Simulation summary

PbSiC2 (P-4m2), Sb substituting for Pb, 1 in 8
functional: DFT (PBEsol)
calculated max. energy gap near E_F: 0.969 eV
calculated energy gap between occupied and unoccupied states: 0.000 eV

CsK3Pb2O6 (#6)
functional: DFT-LDA
remark: doubtful
hole conductivity effective mass (directional harmonic mean): 2.124 m_0

CaAl2Si2-type BaCd2As2(10-11) surface, 10.6 Å thick film
functional: HSE06 hybrid DFT
E_vac − E_VBM: 4.07 eV

cubic boron monophosphide
functional: DFT (PBE)
unit-cell parameter a: 4.547 Å
mass density: 2.953 g/cc
avg. NN distance r_NN: 1.969 Å
shortest interatomic distance d_min: 1.969 Å
lab value: a = 4.538 Å (zinc blende, single crystal, 100 K, single-crystal XRD), density 2.97 g/cm³ (cubic)